DFT results

According to DFT-r2SCAN, Er2InRu in P4/mmm has an ε″ (interband, 0.5 eV) of 25, an ε″ (interband, 0.75 eV) of 18, an ε″ (interband, 1 eV) of 18, an ε″ (interband, 1.25 eV) of 24, an ε″ (interband, 1.5 eV) of 26 and an ε″ (interband, 2 eV) of 17.
According to DFT-r2SCAN, Sc6RhTe2 in P-62m has a mean Bader atomic volume of scandium of 14.3 Å³, a mean Bader atomic volume of rhodium of 37.9 Å³ and a mean Bader atomic volume of tellurium of 37.4 Å³.
According to DFT-HSE06, Cl6MgRbRu in P312 has a computed minimum direct energy gap of 2.18 eV.
At the DFT-r2SCAN level, InLa2Pt2 in Cmmm shows a Vzz at the La nucleus of 3.48 ×10²¹ V/m², an electric field gradient asymmetry η at the lanthanum nucleus of 0.97, a La NQCC (absolute value) of 17.3 MHz, a highest zero-field quadrupole resonance frequency of the La nuclei of 3.33 MHz, a Vzz at the In nucleus of -13.6 ×10²¹ V/m² and an electric field gradient asymmetry η at the indium nucleus of 0.37.
According to r²SCAN+U, BaF6MoTl in P-31c has an effective density of states for holes at room temperature of 1.6e+20 cm⁻³, a splitting between the top valence band and the next same-spin band of 0.06 eV and an energy spacing ΔE between the α- and β-spin valence-band tops of 1.38 eV.
At the DFT-r2SCAN level, Co8CrZr3 in R3m shows a net magnetization of 1.12 μ_B/atom.
According to DFT-r2SCAN, Cu5HfPd6 in Cmmm has a N(EF) including spin-orbit coupling of 0.33 per eV per atom.
At the DFT-r2SCAN level, Ga3Nb2Pd in P6_3/mmc shows an ε″ (interband, 3 eV) of 14 and an ε″ (interband, 5 eV) of 16.
When BaCu2Ge2O7 (Pnma) is measured, the volume is 13.83 Å³/atom (diffraction). At the DFT-r2SCAN level, BaCu2Ge2O7 in Pnma shows a volume per atom of 13.9 Å³/atom.
According to DFT-r2SCAN, Zr2CoP2 in P63/mmc has a formation energy from the elements of -1.28 eV per atom.
According to DFT-r2SCAN, AlCaNY2 in P4/mmm has a distance between the nearest calcium and nitrogen atoms of 2.40 angstrom, a distance between the nearest yttrium and nitrogen atoms of 2.40 angstrom and a distance between the nearest yttrium and aluminum atoms of 3.39 angstrom.
According to DFT-r2SCAN, Pt3YZn2 in P6/mmm has an ε″ (interband, 0.5 eV) of 75, an ε″ (interband, 0.75 eV) of 56, an ε″ (interband, 1 eV) of 24, an ε″ (interband, 1.25 eV) of 18, an ε″ (interband, 1.5 eV) of 15 and an ε″ (interband, 2 eV) of 20.
At the DFT-r2SCAN level, Ru2GaSn in P4/mmm shows a computed SOC-corrected band gap of 0.00 eV.
According to DFT-r2SCAN, Cs2PaTe3O12 in R-3m has a Pa 6d PDOS at EF (states/eV/Pa atom) of 0.045, a Pa 5f PDOS at EF (states/eV/Pa atom) of 0.19, a Te 5s PDOS at EF (states/eV/Te atom) of 0.15, a Te 5p PDOS at EF (states/eV/Te atom) of 0.016 and an O 2p PDOS at EF (states/eV/O atom) of 0.047.
At the DFT-r2SCAN level, As3Cu4Sr in P4/mmm shows a real part of the relative permittivity at 633 nm of 7.2 and an ε″(633 nm) of 11.
At the r²SCAN+rVV10 level, S4ScTa in C2/m shows a distance to the convex hull of 20 meV/atom, a cohesive energy Ec of 5.67 eV per atom, a theoretical density of 4.62 g/cc and an E_form (SOC) of -1.524 eV per atom.
According to DFT-r2SCAN, Al2Pd4YZn in R-3m has a Vzz at the Al nucleus of 2.11 ×10²¹ V/m², an electric field gradient asymmetry η at the aluminum nucleus of 0.00, an Al NQCC (absolute value) of 7.49 MHz and a highest zero-field quadrupole resonance frequency of the Al nuclei of 2.25 MHz.
At the r²SCAN+rVV10 level, Ba2Pt4Sb3Sr in P-4m2 shows a Drude plasma frequency of 3.26 eV, a Fermi velocity vF (rms) of 4.93 ×10⁵ m/s, a resistivity–mean free path product (ρλ) of 24.5 ×10⁻¹⁶ Ω m², a lowest free-carrier plasma energy of 2.76 eV, a largest intraband plasma frequency of 3.48 eV and a ρλ product along the best axis of 19.8 ×10⁻¹⁶ Ω m².
According to DFT-r2SCAN, BO3Y in R-3c has a Vzz at the Y nucleus of -5.07 ×10²¹ V/m², an electric field gradient asymmetry η at the yttrium nucleus of 0.00, a Vzz at the B nucleus of 2.72 ×10²¹ V/m², an electric field gradient asymmetry η at the boron nucleus of 0.00, a B NQCC (absolute value) of 2.67 MHz and a highest zero-field quadrupole resonance frequency of the B nuclei of 1.34 MHz.
At the DFT-r2SCAN level, BaFeNiP2 in I-4m2 shows an elastic tensor component C11 of 160 GPa, an elastic tensor component C12 of 16.8 GPa, an elastic tensor component C13 of 54.6 GPa, an elastic tensor component C33 of 111 GPa, an elastic tensor component C44 of 46.7 GPa and an elastic tensor component C66 of 45.6 GPa.
According to r²SCAN+rVV10, C9H6O4Zn in P2_1/c has an average electron effective mass of 4.10 m_0.
At the DFT-r2SCAN level, AgGe4La2Pd3 in P-4m2 shows a color coordinate L* of 75, a CIELAB red-green coordinate a* of -3, a CIELAB b* of 6 and a CIELAB chroma C* of 6.
At the DFT-r2SCAN level, Al4Co2NiPd in R-3m shows a Js of 0.29 T and a spin polarisation P(EF) of 40 %.
According to DFT-r2SCAN, Zr2GeN in P63/mmc has a λ at the reflectance dip of 630 nm and a reflectance at the local minimum of the reflection spectrum of 51 %.
According to DFT-r2SCAN, InY2Zn2 in P4/mbm (remark: metallic, and in good metals electrons carry most of the heat) has a Pugh's ductility index (B/G) of 2.04, a vl of 4.32 km/s, a S-wave velocity VS of 2.35 km/s, a Debye-averaged speed of sound of 2.62 km/s, a Debye temperature of 276 K and a minimum phonon thermal conductivity of 0.63 W m-1 K-1.
At the DFT-HSE06 level, C21H15FO2 in P2_1 shows a computed band gap of 3.88 eV.
At the r²SCAN+U shifted to the HSE06 gap level, LiMo3O8Y in P3m1 shows a computed E_onset − Eg of 0.52 eV, an energy at which direct absorption first reaches 10 per micrometre of 3.80 eV, an optical absorption coefficient for vertical transitions at a wavelength of 589 nm of 1.6 per μm and a limiting efficiency of a 0.5-micrometre-thick solar cell based on the direct absorption spectrum of 16.3 %.
At the DFT-HSE06 level, EuHf4La3O14 in R-3m shows a computed minimum direct energy gap of 2.95 eV.
In experiments on C18H12O4S4 (P-1), the volume is 11.15 Å³/atom (170 K, diffraction). At the r²SCAN+rVV10 level, C18H12O4S4 in P-1 shows a volume per atom of 10.6 Å³/atom.
At the DFT-r2SCAN level, NSbZr6 in R-3 shows a distance between the nearest zirconium and nitrogen atoms of 2.25 angstrom and a distance between the nearest zirconium and antimony atoms of 3.11 angstrom.
At the r²SCAN+rVV10 level, Br6LiNp in R-3 shows a computed band gap of 0.87 eV.
According to r²SCAN+rVV10, AsBa6Bi2N in P2_1/c has a Pugh's ductility index (B/G) of 2.35, a vl of 2.99 km/s, a S-wave velocity VS of 1.56 km/s, a Debye-averaged speed of sound of 1.74 km/s, a Debye temperature of 153 K and a minimum phonon thermal conductivity of 0.30 W m-1 K-1.